According to rev-vdW-DF2, scheelite-type F4GdLi has an E_form of -3.84 eV/atom.
At the HSEsol level, cubic Cu3N (remark: without LO-TO splitting) shows a top zone-centre optical mode of 692 cm-1. Experimentally, Cu3N (cubic anti-ReO3, Pm-3m) has a highest zone-centre phonon of 629.1 cm⁻¹ (film, FTIR reflectivity and transmissivity).